DFT results

Compound; Symmetry; Case; Functional; Remark; Calculated direct band gap [eV]; measured
CaScGeH; P3m1; on the lattice of CaGaGeH; HSE06; -; 1.958; -
tetragonal ordered In0.5Al0.5P; P-4m2, No. 115; cell parameters taken from GaAlP2; GLLB-SC; -; 2.793; In0.5Al0.5P (alloy, F-43m): smallest direct gap 2.61 eV (film, 6e+17 carriers per cm³, p-type cladding layer in laser structure, photoreflectance)
tetragonal ordered AlP0.5As0.5; P-4m2, No. 115; (001)-plane biaxial strain: +2%, cell clamped out of plane; r2SCAN; -; 1.780; -
MgO; Fm-3m; -; LDA; -; 4.816; band gap 7.7 eV (approximate)
antifluorite sodium sulfide; -; external pressure of 4 GPa; GW (G0W0@PBE); -; 4.689; -
orthorhombic boron nitride; Fmm2, No. 42; +0.5% biaxial strain parallel to (010); GW (G0W0@PBEsol); -; 6.196; BN (hexagonal (layered), P63/mmc): smallest direct gap 6.42 eV (film, 300 K, photocurrent excitation spectroscopy)
zinc-blende CdS; F-43m; at 8 GPa; HSE06; -; 2.122; CdS (sphalerite, F-43m) at ambient pressure: band gap 2.4 eV
wurtzite zinc oxide; P63mc, No. 186; external pressure of 6 GPa; PBEsol; -; 0.774; ZnO (P63mc) at ambient pressure: band gap 3.2 eV (bulk)
antifluorite lithium sulfide; -; external pressure of 6 GPa; PBE+D2; -; 4.897; -
cubic scandium nitride; -; (001)-plane biaxial strain: -3.6%, cell clamped out of plane; LAK; -; 1.293; unstrained ScN (rock-salt, Fm-3m): smallest direct gap 2.1 eV
cubic rubidium hexafluorosilicate; Fm-3m, No. 225; -; HSE06@PBE; -; 9.588; -
tetragonal cadmium diarsenide; I4122, No. 98; -; RPBE; doubtful: the gap is so narrow that the bands may be crossed or inverted; 0.768; -
cubic Li2CuSb; F-43m, No. 216; -; rVV10; -; 0.598; -
YScGa2N4; P4mm; on the lattice of YScIn2N4; HSE03; -; 0.911; -
zinc-blende boron phosphide; -; external pressure of 10 GPa; PBE; -; 3.481; BP (F-43m): smallest direct gap 4.25 eV (film, photo- and electroreflectance)
zinc-blende GaP; F-43m; +0.8% biaxial strain in the (001) plane; PBEsol; -; 1.676; unstrained GaP (F-43m): smallest direct gap 2.74 eV (approximate)
rhombohedral KO3Br; R3m, No. 160; +1.2% biaxial strain parallel to (0001); HSE06@PBE; -; 5.071; -
rock-salt strontium sulfide; -; +0.5% uniaxial deformation along [001]; PBE; -; 3.067; unstrained SrS (NaCl type, Fm-3m): smallest direct gap 4.83 eV (single crystal, 2 K, direct gap at X point)
cubic TlLi2Sb; Fm-3m, No. 225; -; WC; -; 0.221; -
cubic Mg3NF3; Pm-3m, No. 221; -; LDA; -; 3.852; -
cubic MgRh2O4; Fd-3m, No. 227; cell parameters taken from MgAl2O4; HSE06@PBE; -; 3.229; -
B3 aluminum phosphide; -; -3% biaxial strain parallel to (001); PBE; -; 3.213; unstrained AlP (F-43m): smallest direct gap 3.62 eV
2H-silicon carbide; P63mc, No. 186; +4.5% biaxial strain parallel to (10-10); HSE06@PBE; -; 4.864; unstrained SiC (cubic, F-43m): smallest direct gap 6.0 eV (300 K)
tetragonal Al3BN2P2; P-4m2, No. 115; -; r2SCAN; -; 0.795; -